{"formula": "BiCdO2I", "sg": "Cmcm", "xc": "HSE", "calculated Eg^dir [eV]": 2.74, "expt.": "BiCdO2I (alloy, I4/mmm): band gap 2.52 eV (nanostructure, optical absorption edge)"}
{"formula": "Fe6ZnInH2", "sg": "P-6m2", "xc": "r²SCAN", "maximum magnetic moment on an individual atom [Bohr magnetons]": 2.48, "magnetic polarization J [T]": 1.66, "spin polarization ratio at the Fermi energy (absolute value) [%]": 34, "energy by which FM order is favored over the best competing order [meV per magnetic atom]": 51}
{"formula": "Gd4N2Se3", "sg": "C2/m", "xc": "r²SCAN", "shear modulus G [GPa]": 38, "modulus of elasticity in tension [GPa]": 96}
{"formula": "tetragonal SrAgSF", "sg": "#100", "xc": "r2SCAN+rVV10", "net magnetization [μB/atom]": 0.00}
{"formula": "cubic Cs2CaHgBr6", "sg": "#225", "xc": "r2SCAN+rVV10", "volumetric mass density [g/cm³]": 4.64, "decomposition energy (negative if stable) [meV/atom]": 25, "cohesive energy of the solid [eV atom⁻¹]": 3.04}
{"formula": "tetragonal CdMn4Se5", "sg": "#82", "xc": "HSE", "calculated band gap Eg [eV]": 2.91}
{"formula": "cubic ThGe", "sg": "#225", "xc": "r²SCAN", "volume per atom [Å³ per atom]": 28.3, "expt.": "volume 27.45 Å³/atom (diffraction)"}
{"formula": "orthorhombic TaNbOs", "sg": "#65", "xc": "r²SCAN", "E_f [eV atom⁻¹]": -0.36}
{"formula": "orthorhombic LiTlS2", "sg": "#33", "xc": "r2SCANh", "volume per atom [Å³ per atom]": 23.7}
{"formula": "rhombohedral ZnBe2N2", "sg": "#160", "xc": "r²SCAN", "volumetric mass density [g/cm³]": 4.53, "decomposition energy (negative if stable) [meV/atom]": 50, "cohesive energy of the solid [eV atom⁻¹]": 4.50}
{"formula": "rhombohedral Ge2O3Br2", "sg": "#148", "xc": "r2SCAN+D4", "net magnetization [μB/atom]": 0.00}
{"formula": "cubic Zr6InPb", "sg": "#225", "xc": "r²SCAN", "net magnetization [μB/atom]": 0.00}
{"formula": "TiCrP", "sg": "P-62m", "xc": "r²SCAN", "compression modulus [GPa]": 208}
{"formula": "monoclinic Nb2I7Br", "sg": "#7", "case": "spin polarization neglected", "xc": "r2SCAN+rVV10", "volumetric mass density [g/cm³]": 5.44, "cohesive energy of the solid [eV atom⁻¹]": 3.13}
{"formula": "hexagonal LaRu3Zn2", "sg": "#191", "case": "spin polarization neglected", "xc": "r²SCAN", "E_f [eV atom⁻¹]": -0.10}
{"formula": "Zr3N3SeCl", "sg": "R-3m", "xc": "r2SCAN+rVV10", "volume per atom [Å³ per atom]": 16.0}